monoclinic Cu2GeS3 (Cc) by RPBE => volume per atom 19.6 Å³ per atom
NaCl-type LaS by r2SCAN meta-GGA => volume per atom 25.5 Å³ per atom [experimental value: volume = 25.08 Å³/atom (diffraction)]